Computed values

Q: What does LDA (VWN) give for tetragonal NdSH in P4/nmm?
A: The total magnetic moment per atom is 1.01 μB/atom.

Task: estimate the DFT-PBEsol result for tetragonal Ca2Ti2As2OCl2 in I4/mmm (+1.5% biaxial strain parallel to (001), zero out-of-plane strain).
Answer: total magnetic moment per atom 0.00 μB/atom

Task: estimate the DFT-PBEsol result for rhombohedral Sr3Cr2O8 in R-3m.
Answer: total magnetic moment per atom 0.15 μB/atom
In experiments on Sr3Cr2O8 (monoclinic, orbitally ordered, C2/c), the saturation moment per atom is 0.1515 μB (single crystal, in a saturating field, 1.5 K, pulsed high-field magnetisation).

Task: estimate the hybrid DFT (HSE06) result for MoPO5 in C2/c (at 8 GPa).
Answer: total magnetic moment per atom 0.14 μB/atom

Task: estimate the hybrid DFT (HSE06) result for tetragonal Ni2FeCo in I-4m2.
Answer: total magnetic moment per atom 1.60 μB/atom

Task: estimate the DFT (r2SCAN) result for cubic HfMnCoRh in F-43m (uniaxial [001] strain of +0.5%).
Answer: total magnetic moment per atom 1.27 μB/atom

Task: estimate the TM result for cubic Fe3Al in Fm-3m.
Answer: total magnetic moment per atom 1.50 μB/atom
Measurements on Fe3Al (Fm-3m) find a saturation moment per atom of 1.3 μB.

Task: estimate the BEEF-vdW result for tetragonal Ba2WCuO6 in I4/mmm (+2% biaxial strain parallel to (001), zero out-of-plane strain).
Answer: total magnetic moment per atom 0.10 μB/atom

Q: What does AM05+SOC give for hexagonal Mn2Ge in P-62m?
A: The total magnetic moment per atom is 1.86 μB/atom.

Task: estimate the AM05 result for TaWCo3Al3 in Pmm2.
Answer: total magnetic moment per atom 0.02 μB/atom

Task: estimate the r²SCAN+D3(BJ) result for trigonal V2Pt2Se5Te3 in P3m1.
Answer: total magnetic moment per atom 0.23 μB/atom

Task: estimate the hybrid DFT (HSE06) result for rhombohedral CdGd3O in R-3m (under uniaxial strain of -3% in the [0001] direction, other dimensions fixed).
Answer: total magnetic moment per atom 0.00 μB/atom

Q: What does HSE12s give for hexagonal MnNi5 in P-62m (-1.5% (0001) biaxial strain)?
A: The total magnetic moment per atom is 1.60 μB/atom.

Q: What does mBEEF give for rhombohedral CuSiO3 in R3c?
A: The total magnetic moment per atom is 0.20 μB/atom.

Task: estimate the DFT (r2SCAN) result for monoclinic Co2Al3Ni3 in Pm (using the Co2Pd3Ni3 cell parameters).
Answer: total magnetic moment per atom 0.46 μB/atom

Task: estimate the BEEF-vdW result for tetragonal TaRhCoCd in I-4m2 (using the TaRhCoZn cell parameters).
Answer: total magnetic moment per atom 0.00 μB/atom

Q: What does HSEsol give for Zr2MnS4 in Fd-3m (spins ferromagnetic)?
A: The total magnetic moment per atom is 0.66 μB/atom.

Q: What does PBEsol+SOC give for tetragonal Co3Sn2Sb in P4/mmm?
A: The total magnetic moment per atom is 0.29 μB/atom.

Task: estimate the LDA+U result for trigonal SrMn2F6 in P-31m.
Answer: total magnetic moment per atom 1.11 μB/atom

Q: What does DFT (LDA) give for β-O in R-3m (-1% (0001) biaxial strain)?
A: The total magnetic moment per atom is 1.00 μB/atom.

Q: What does DFT (r2SCAN) give for tetragonal MnNb2O6 in P4_2/mnm?
A: The total magnetic moment per atom is 0.56 μB/atom.

Q: What does DFT-PBEsol give for NbCo4Pt in F-43m (+3% biaxial strain in the (001) plane)?
A: The total magnetic moment per atom is 0.83 μB/atom.

Task: estimate the hybrid DFT (HSE06) result for TiVCr2N4 in Pmmm (remark: doubtful).
Answer: total magnetic moment per atom 0.47 μB/atom

Task: estimate the AM05+U result for tetragonal Li2PbCrO4 in I-42m.
Answer: total magnetic moment per atom 0.25 μB/atom